{"compound": "Mg3IrO6", "space_group": "R-3", "method": "MACE-MPA-0 (machine-learned potential)", "shear modulus (Hill average) [GPa]": 48.02, "Young's modulus (Hill average) [GPa]": 126.4, "elastic constant C11 [GPa]": 190.1, "elastic constant C12 [GPa]": 87.15, "elastic constant C13 [GPa]": 79.81, "elastic constant C33 [GPa]": 160.5}
{"compound": "InGa2Al2P5", "space_group": "I-4m2", "method": "PBEsol", "remark": "without LO-TO splitting", "highest zone-center phonon [cm-1]": 446}
{"compound": "Ag2CuIn", "space_group": "P3m1", "method": "PET-MAD-S 1.6 (machine-learned potential)", "shear modulus (Hill average) [GPa]": 26.93, "Young's modulus (Hill average) [GPa]": 72.84, "elastic constant C11 [GPa]": 105.7, "elastic constant C12 [GPa]": 67.03, "elastic constant C13 [GPa]": 62.57, "elastic constant C33 [GPa]": 152.0}
{"compound": "CO2", "space_group": "P4_2/mnm", "system": "at 1.5 gigapascals", "method": "optB88-vdW", "remark": "doubtful", "hole mass (harmonic mean over directions) [m_e]": 2.308}
{"compound": "WNi2Si2", "space_group": "I4/mmm", "method": "HSE06", "remark": "doubtful: it includes the strain energy of another functional's geometry", "formation energy [eV/atom]": -0.3}
{"compound": "BaNiGe2", "space_group": "R-3m", "method": "TM", "density of states within about 0.2 eV of the Fermi level [states/eV per atom]": 0.433, "mean Fermi velocity [10⁵ m/s]": 5.200}
{"compound": "Ta2PdS6", "space_group": "C2/m", "system": "biaxially strained by +0.75% in the (001) plane", "method": "rVV10", "calculated band gap [eV]": 0.0, "experiment": "Ta2PdS6 (C2/m): band gap = 0.82 eV (nanostructure, 3 layers)"}
{"compound": "SrP3", "space_group": "C2/m", "system": "at 2 gigapascals", "method": "r2SCAN", "lattice constant a [Å]": 9.127, "lattice constant b [Å]": 7.256, "lattice constant c [Å]": 5.648, "density [g/cm³]": 3.492, "mean distance to the nearest neighbour [Å]": 2.388, "shortest distance from Sr to its first shell of neighbours [Å]": 3.012, "experiment": "SrP3 (C2/m): a = 9.199 Å (quoted crystal data, on the paper's own axes)"}
{"compound": "CsIBr", "space_group": "Cm", "system": "ordered Cm structure with 100% unlike-atom pairs", "method": "PBEsol", "volume [Å³/atom]": 50}
{"compound": "CsKMnCl4Br2", "space_group": "I-4m2", "method": "PBEsol+SOC", "magnetic moment [μB/atom]": 0.3}
{"compound": "Mo2Zr2S5Te3", "space_group": "P3m1", "system": "at the lattice parameters of Mo2W2S5Te3", "method": "HSE06", "calculated band gap [eV]": 0.0}
{"compound": "Ti2Ge3", "space_group": "C2/m", "method": "N12", "density of states within about 0.2 eV of the Fermi level [states/eV per atom]": 0.465}
{"compound": "Au2NiSn", "space_group": "P4/mmm", "method": "HSE12s", "remark": "doubtful", "mean Fermi velocity [10⁵ m/s]": 8.067}
{"compound": "Sr2RuAlSe6", "space_group": "Fm-3m", "method": "PBEsol+SOC", "magnetic moment [μB/atom]": 0.2}
{"compound": "UCd2O5", "space_group": "C2/c", "system": "biaxially strained by +3% in the (001) plane", "method": "r2SCAN", "static dielectric constant": 15}
{"compound": "rhombohedral Ba2BiTaO6", "system": "shear strain of +1.2% between the [1-100] and [0001] directions", "method": "LDA", "remark": "doubtful", "electron effective mass [m_e]": 0.47}